First-principles data

tetragonal zirconium platinum nickel silicide (ZrPtNiSi2) (I-4m2, tetragonal); MACE-MPA-0 (machine-learned potential); formation energy per atom: -0.9 eV per atom
α-GeTe (R3m, rhombohedral), (0001) in-plane biaxial strain of +3%; HSE06@PBE; computed minimum direct energy gap: 0.707 eV
A-La2O3, (10-10) in-plane biaxial strain of -0.75%; DFT (PBEsol); static dielectric constant κ: 26; vs experimental value: unstrained La2O3 (P-3m1): static permittivity 30 (approximate)
trigonal ZnCdSSe (P3m1, trigonal), uniaxially strained by -2.4% along [0001]; DFT-LDA; average volume per atom: 22 A^3/atom
monoclinic strontium vanadium fluoride (SrVF5) (C2/c, monoclinic); PBE+U; max. atomic spin moment ms: 1.900 Bohr magnetons
cubic Li2InPb intermetallic (Fm-3m, cubic), (001) in-plane biaxial strain of +2%; DFT (PBE); average volume per atom: 22 A^3/atom
TiMoN (I41md); PET-MAD-S 1.6 (machine-learned potential); average volume per atom: 12 A^3/atom
GeSiN2O (P21), +1.2% biaxial strain in the (001) plane; DFT (PBEsol); average volume per atom: 13 A^3/atom
monoclinic AlGa2BN4 (Cm, monoclinic), pressure: 6 GPa; rVV10; first-shell N bond distance (max.): 1.828 angstrom; (V − V0)/V0: -15.42 %
Fe2RhCoAl4 (P4/mmm); RPBE; magnetization M: 0.2 μ_B/atom
GeBi2Te4, sheet, uniaxially strained in-plane by +0.5%, normal to a shortest lattice vector; HSE06@PBE (remark: doubtful); electron affinity χ: 4.2 eV
monoclinic lithium chromium oxide (Li2Cr4O7) (C2/c, monoclinic); PBE+U; lattice parameter along the a axis: 7.540 angstrom; b-axis lattice constant: 15.67 angstrom; cell length c: 5.404 angstrom; angle between the a and c axes of the conventional cell: 115.1 °
LiCl (F-43m); rev-vdW-DF2; average volume per atom: 21 A^3/atom; vs experimental value: LiCl (Fm-3m): volume 17.00 Å³/atom (diffraction)
hexagonal BP (P63/mmc, hexagonal); rVV10; formation energy per atom: -0.1 eV per atom; vs experimental value: BP (cubic, F-43m): formation enthalpy -115.5 kJ/mol (298 K)
GeSc2Te4 (R-3m); r²SCAN+rVV10; average volume per atom: 29 A^3/atom
hexagonal close-packed Os, (11-20) in-plane biaxial strain of +2%; DFT (PBE); εzz (z normal to the (11-20) plane): -1.042 %